Computed values

compound; symmetry; functional; remark; computed band gap [eV]; experiment
Sn2P2Se6; Pc; r2SCAN+rVV10; -; 1.63; band gap = 2.0 eV (77 K)
PdPt3Se4; Cmmm, orthorhombic; HSE06; -; 0.51; -
CaPr2O4; Pbam, orthorhombic; HSE06; 4f levels left out; 3.89; -
Ba2Ca(BO3)2; C2/m; HSE06; -; 6.48; -
PdTc(SO4)3; R-3, rhombohedral; r²SCAN; -; 2.01; -
TlPtO3; C2/m, monoclinic; HSE06; -; 2.66; -
VSiF6; Fm-3m, cubic; HSE06; -; 4.76; -
PbSnSeS; Pmc21, orthorhombic; HSE06; -; 1.38; -